DFT results

crystal  symmetry  system  method  remark  calculated E_gap [eV]  experiment
lanthanum nickel boride LaNi3B  Imma  -  r2SCAN+rVV10  -  0.00  -
lanthanum chromium tungsten oxide La36CrW5O72  P-1  -  HSE  -  2.21  -
barium aluminum antimonide Ba3AlSb3  Cmce  start: r²SCAN  GW (G₀W₀@r2SCAN)  -  1.22  -
La3BiO6  Ia-3  -  HSE  -  3.51  -
hexagonal YGaO3  P6_3cm  -  r²SCAN  -  3.68  -
Ni5Zn2Sb  Cmmm  -  r²SCAN  -  0.00  -
magnesium molybdenum oxide Mg3MoO6  R3  -  HSE  -  3.83  -
ScVO4 (scandium vanadate)  P2/c  -  HSE  -  3.53  ScVO4 (I41/amd): optical gap = 3.49 eV (77 K, lowest band of the luminescence excitation spectrum)
D022 TiAl3  I4/mmm  -  r²SCAN  -  0.00  TiAl3 (phase not stated): band gap = 0 eV (metallic, no gap)
yttrium tungsten nitride YWN2  P6_3/mmc  -  r²SCAN  -  0.00  -
YSc2N3  P-3m1  -  HSE  -  0.91  -
AgInTeSe  I2_12_12_1  -  G0W0 with spin-orbit coupling  -  0.81  -
Tl2SnO3  Pnma  -  HSE  -  1.98  -
Cu2HgGeTe2Se2  C2  -  HSE06+D3  -  0.58  -
calcium samarium molybdenum oxide CaSm2Mo4O16  C2/c  -  HSE  4f levels left out  4.95  -
NdZnSbO  P4/nmm  -  HSE06+D3  4f levels left out  0.84  -
Sc2(SeO3)3  P63/m  -  HSE  -  5.78  -
zinc gold aluminum fluoride ZnAu2AlF7  Imma  -  HSE  -  1.54  -
Co7Al3  C2/m  -  r²SCAN  -  0.00  -
KSn3As3  Pnma  -  an optimally tuned hybrid with spin-orbit coupling  -  0.86  -
L21 Fe2CrAl  -  non-spin-polarized  r2SCAN+rVV10  -  0.00  -
CaCuF4  I4/mcm  -  HSE  -  5.60  -
ScZr2Ni2 intermetallic  C2/m  -  r²SCAN  -  0.00  -
SrGa2Se4 (strontium selenogallate)  Cccm  -  DD-r2SCANH with spin-orbit coupling  -  3.17  -
Ca2SnO4 (calcium orthostannate)  Pbam  -  an optimally tuned hybrid with spin-orbit coupling  -  5.33  band gap = 5.05 eV
LiTaO3 (lithium tantalate)  P-1  non-spin-polarized  r2SCANh  -  4.71  LiTaO3 (R3c): band gap = 4.7 eV
CoZr7O16  P1  -  HSE  -  1.93  -
Co2AlSn2 intermetallic  P-3m1  -  r²SCAN  -  0.00  -
Ba2SeS  R-3m  -  HSE  -  2.90  -
platinum aluminum silicide PtAlSi  F-43m  -  r²SCAN  -  0.00  -
thallium cobalt sulfide TlCo3S3  P6_3/m  non-spin-polarized  r²SCAN  -  0.00  -
Pb8Ge7MoF48  P-1  -  PBE0  -  3.26  -